First-principles data

With r2SCAN, we obtain for CdZn3O4 (space group Pm) a V/N of 13 A^3/atom.
With PBE+D3(BJ), we obtain for a neutral selenium monovacancy (next to 3 Ti) in TiMoSe4 (space group P-6m2) (supercell of 24 atoms) a N(E) within ~0.4 eV of EF of 0.302 states/eV per atom.
Calculations on a (001)-oriented surface of anatase HfO2 (7.8 Å thick) with HSE06@PBE yield a calculated min. direct gap of 5.687 eV. When bulk HfO2 (phase not stated) is measured, the smallest direct gap is 5.9 eV.
Calculations on a neutral oxygen monovacancy (site 3 of 4) in ordered YTa0.5Nb0.5O4 (space group C2) (supercell of 24 atoms) with PBE0@PBE yield a calculated maximum bandgap in the neighbourhood of the Fermi energy of 3.405 eV and a calculated HOMO-LUMO energy gap ΔEHL of 2.748 eV.
With PBE, we obtain for AlGa2N3 (space group P-3m1) a length of lattice vector a of 2.974 angstrom, a cell parameter along the c axis of 7.292 angstrom, a theoretical density of 6.197 g/cm3, an average nearest-neighbor distance ⟨dNN⟩ of 2.091 angstrom and a smallest interatomic separation of 2.064 angstrom.
Calculations on a neutral lanthanum self-interstitial in LaPt2Si2 (space group I4/mmm) (vs. pure elements, 25 atoms/cell) with r2SCAN (remark: doubtful: it includes the strain energy of another functional's geometry) yield a formation enthalpy of 5.4 eV.
With PBE, we obtain for ordered Sc0.75In0.25N (space group Fmmm) a length of lattice vector a of 6.438 angstrom, a unit-cell edge length b of 9.176 angstrom and a cell parameter along the c axis of 12.92 angstrom.
Calculations on WMoSe4 (space group P-6m2) with GFN1-xTB (tight binding) (remark: doubtful: it relaxed to a cell whose proportions differ from the given one's by over 8%) yield a calculated maximum bandgap in the neighbourhood of the Fermi energy of 1.107 eV and a calculated HOMO-LUMO energy gap ΔEHL of 1.107 eV. In the lab, Mo0.5W0.5Se2 (monolayer, P63/mmc) shows an optical gap of 1.57 eV (monolayer, 300 K, photoluminescence).